Calculated properties

According to PET-MAD-S 1.6 (machine-learned potential), Ti3SrCa2O9 [Amm2] (-3% uniaxial deformation along [100]) has a V/N of 11.6 Å³ per atom. Experimentally, Bi2MoO6 (Pca21) has a volume of 13.64 Å³/atom (diffraction). According to DFT-PBEsol, Bi2MoO6 [Cmce] has a V/N of 13.2 Å³ per atom.